- Rb2LiCrBr6 (rubidium lithium chromium bromide) in P-3m1, (10-10) face, thickness t = 12.6 Å: r²SCAN maximum site-projected spin moment 2.959 Bohr magnetons
- VGeO4 in I41md, (1 1 0) face, thickness t = 8.9 Å: mBEEF maximum site-projected spin moment 1.172 Bohr magnetons
- ordered GaSe0.375S0.625 in P1, point defect v_Ga^0 (site 1 of 8), 32-atom supercell: PBEsol+D3 maximum site-projected spin moment 0.128 Bohr magnetons
- CsVSe2 in C2/c, (001) surface, 5.3 Å film: PBEsol maximum site-projected spin moment 1.702 Bohr magnetons
- SrPuO4 (strontium plutonium oxide) in R-3m, (11-20) face, thickness t = 7.8 Å: PBEsol maximum site-projected spin moment 2.397 Bohr magnetons
- Cd2MnSbO6 in C2/m: r²SCAN+rVV10 (remark: not the ground state) maximum site-projected spin moment 3.452 Bohr magnetons
- KNaGdTaO5 in P4/nmm, (100) surface, 8.5 Å film: PBEsol maximum site-projected spin moment 6.879 Bohr magnetons
- Ca4IrO6 (calcium iridium oxide) in R-3c: SOGGA11 maximum site-projected spin moment 0.551 Bohr magnetons [expt.: ordered moment 0.42 μB (for Ir, 4 K, neutron powder diffraction)]
- gamma-CuMoO4 in P-1, point defect Cr_Cu (site 2 of 3), 1/6 substitution: r²SCAN (remark: doubtful: two programs disagree under PBEsol) maximum site-projected spin moment 2.449 Bohr magnetons
- HgCrF6 (mercury chromium fluoride) in R-3, point defect Cd_Hg, 1/4 substitution: r²SCAN (remark: doubtful: the run may have ended in a false, metastable or unconverged electronic or spin state) maximum site-projected spin moment 1.833 Bohr magnetons
- Ruddlesden-Popper Sr3Mn2O7: AK13 (remark: not the ground state; doubtful: the moment doesn't fit the electron count, so bands are partly filled on this k-mesh) maximum site-projected spin moment 2.875 Bohr magnetons
- NaRhF6 in Fm-3m, (001) surface, 12.5 Å film: r²SCAN maximum site-projected spin moment 1.116 Bohr magnetons
- CuCo2As2O8 in P-1, (001) surface, 18.7 Å film: HISS maximum site-projected spin moment 2.700 Bohr magnetons
- Zr2VN2 (zirconium vanadium nitride) in C2/m, (1 0 0) face, thickness t = 9.0 Å: MS-PBEl (remark: doubtful: differences from other cells or methods may come from unequal k-meshes, smearings or other settings) maximum site-projected spin moment 2.122 Bohr magnetons
- VTe2 in P-6m2: HSE06+D3(BJ) maximum site-projected spin moment 1.820 Bohr magnetons
- Ba6S5Te in C2/m, point defect P_Te, 1/4 substitution: SOGGA11-X (remark: doubtful: differences from other cells or methods may come from unequal k-meshes, smearings or other settings) maximum site-projected spin moment 0.330 Bohr magnetons
- Ta2VO6 (tantalum vanadium oxide) in C2/m: PBEsol+SOC maximum site-projected spin moment 2.572 Bohr magnetons, max. abs. orbital moment on a single atom 0.074 Bohr magnetons
- Mn4AlC2As in P-6m2: HSE06 maximum site-projected spin moment 2.845 Bohr magnetons
- In17BiAs18 in R3m: r²SCAN+D3(BJ) (remark: doubtful) maximum site-projected spin moment 0.023 Bohr magnetons
- Y2TiNbSi2 (yttrium titanium niobium silicide) in P-4m2, point defect Ti_Nb^0, 24-atom supercell: r²SCAN maximum site-projected spin moment 0.895 Bohr magnetons
- perovskite YTiO3 in Pnma: r²SCAN maximum site-projected spin moment 0.713 Bohr magnetons [expt.: ordered moment 0.753 μB (for Ti, the component along the 7.6 Å axis, at 2 K, by neutron diffraction, on a powder)]
- Ba12Sr3P2Te13 in Fmm2, dopants on nearby sites: r²SCAN (remark: doubtful: two programs disagree under PBEsol) maximum site-projected spin moment 0.742 Bohr magnetons
- La2FeCoO6 (lanthanum iron cobalt oxide) in R-3: r²SCAN+rVV10 maximum site-projected spin moment 3.884 Bohr magnetons
- MnAu3 in P63/mmc, (0001) surface, 9.4 Å film: optPBE-vdW (remark: not the ground state) maximum site-projected spin moment 4.036 Bohr magnetons